Computed values

CsLuC2O6 [#15] by SevenNet-0 (machine-learned potential) -> Voigt–Reuss–Hill shear modulus 13.62 GPa, Young's modulus (Voigt–Reuss–Hill average) 36.49 GPa, Poisson's ratio (Hill) 0.340, longitudinal sound velocity vl (polycrystalline) 3.560 km/s, polycrystalline shear wave velocity 1.753 km/s, Debye temperature from elastic constants 232.4 K
Mg2CdZnTe4 [#8] by r2SCAN+D4 -> me* 0.17 m_0
TiTaAl4 [#74] by GGA-PBEsol -> ΔHf -0.33 eV atom⁻¹
rock-salt BaS [Fm-3m] by GGA-PBEsol -> V/N 32.2 Å3/atom; vs experimental value: volume 32.58 Å³/atom (diffraction)
MgGeN2 [#156] by PET-MAD-S 1.6 (machine-learned potential) -> ΔHf -0.55 eV atom⁻¹
RbAu [Pm-3m] by r²SCAN -> computed electronic band gap 0.55 eV
SnGeO4 [#31], +2% (010) biaxial strain by GGA-PBE -> V/N 11.3 Å3/atom
MnSe2 [#205], +3% (001) biaxial strain by GGA-PBEsol (remark: not the ground state) -> volumetric mass density 6.913 g/cc, mean distance to the closest neighbouring atom 2.406 Å, shortest Se–X distance (X in the first shell) 2.406 Å, d_max from Se to its first coordination shell 2.610 Å, out-of-plane strain ε⊥ for the (001) orientation -0.915 %
CoRu2O4 [Fd-3m] by GGA-PBEsol (remark: doubtful) -> V/N 10.3 Å3/atom
AlBN2 [Pmc21], +3% uniaxial strain along [100] by GW (G0W0@PBE) -> computed minimum vertical band gap 5.966 eV
HfVS4, sheet by GGA-PBE -> D(E) averaged from about 0.2 eV below to about 0.2 eV above EF 0.490 states/eV per atom, spin polarization ratio near the Fermi energy 95.41 %, largest atomic spin magnetic moment 1.035 Bohr magnetons
LiBiTiSnO6 [#146], uniaxial strain ε = +0.75% along [11-20] by r²SCAN -> strain-induced change in total energy 0.035 meV per atom, uniaxial stress (tension positive) 0.166 GPa
In4PAs2Sb [Cm], -0.75% biaxial strain in the (001) plane by GGA-PBEsol -> V/N 28.6 Å3/atom
InNi3 [#47], same cell size and shape as PdNi3 by DFT-LDA -> D(E) averaged from about 0.2 eV below to about 0.2 eV above EF 0.886 states/eV per atom, avg. Fermi velocity vF 2.875 10⁵ m/s
Mg4GeHfO8 [#156] by GGA-PBE -> harmonic mean of the directional hole effective masses 3.106 m_0
Sn2Hf2S7Se [P3m1] by PBE+D3(BJ) -> me* 0.45 m_0
PbF4 [#139] by GW (G0W0@PBE) -> computed electronic band gap 3.65 eV
W2CuPt [Pmm2] by GGA-PBEsol -> D(E) averaged from about 0.2 eV below to about 0.2 eV above EF 0.524 states/eV per atom, avg. Fermi velocity vF 3.969 10⁵ m/s
Ti3Co3Ge2Si [#189] by PW91 -> spin polarization ratio near the Fermi energy 9.93 %, largest atomic spin magnetic moment 0.210 Bohr magnetons
GaAl2N2P [P21], on the lattice of GaAl2N2As by WC (remark: doubtful) -> harmonic mean of the directional hole effective masses 0.439 m_0
W2MoS3Se3 [#8], -1.5% (001) biaxial strain by GFN1-xTB (tight binding) -> V/N 17.6 Å3/atom
K2CdMnF6 [P4/mmm] by PBE+U -> largest atomic spin magnetic moment 4.660 Bohr magnetons
Ba2TiVO6 [#123], uniaxial strain ε = +1% along [001] by GGA-PBEsol -> D(E) averaged from about 0.2 eV below to about 0.2 eV above EF 0.250 states/eV per atom, spin polarization ratio near the Fermi energy 39.74 %, largest atomic spin magnetic moment 0.545 Bohr magnetons, strain-induced change in total energy 0.747 meV per atom, uniaxial stress (tension positive) 2.214 GPa
FeZn3Ni3Ge [#99] by PBE+rVV10L -> D(E) averaged from about 0.2 eV below to about 0.2 eV above EF 0.676 states/eV per atom, spin polarization ratio near the Fermi energy -30.24 %, largest atomic spin magnetic moment 2.433 Bohr magnetons
HgMg2SSe2 [#44] by MACE-MPA-0 (machine-learned potential) (remark: without LO-TO splitting) -> highest Γ-point phonon frequency 310 cm-1
Zn2InAlO5 [#194] by GGA-PBEsol (remark: without LO-TO splitting) -> highest Γ-point phonon frequency 717 cm-1
LiH [Fm-3m], -3% biaxial strain in the (111) plane by GGA-PBEsol -> static dielectric constant 13.0; vs experimental value: unstrained LiH (Fm-3m): static permittivity 12.9
TlBiS2 [#194] by HSE -> computed minimum vertical band gap 0.878 eV; vs experimental value: TlBiS2 (R-3m): band gap 0.4 eV
CuCo3 [#65] by RPBE -> D(E) averaged from about 0.2 eV below to about 0.2 eV above EF 1.203 states/eV per atom, avg. Fermi velocity vF 2.566 10⁵ m/s, spin polarization ratio near the Fermi energy -73.09 %, largest atomic spin magnetic moment 1.724 Bohr magnetons
NaLiCl2 [#123] by PET-OMat-S (machine-learned potential) -> elastic stiffness coefficient c44 16.58 GPa, Poisson's ratio (Hill) 0.246, longitudinal sound velocity vl (polycrystalline) 4.921 km/s, polycrystalline shear wave velocity 2.855 km/s, Debye temperature from elastic constants 345.2 K
WMo7N8 [#187] by GGA-PBE (remark: doubtful: it includes the strain energy of another functional's geometry) -> ΔHf -0.59 eV atom⁻¹
Cd2Ge [Fm-3m] by GGA-PBEsol -> D(E) averaged from about 0.2 eV below to about 0.2 eV above EF 0.244 states/eV per atom, avg. Fermi velocity vF 9.500 10⁵ m/s, Voigt–Reuss–Hill shear modulus 11.07 GPa, Young's modulus (Voigt–Reuss–Hill average) 31.18 GPa, elastic stiffness coefficient c11 69.05 GPa, elastic stiffness coefficient c12 50.34 GPa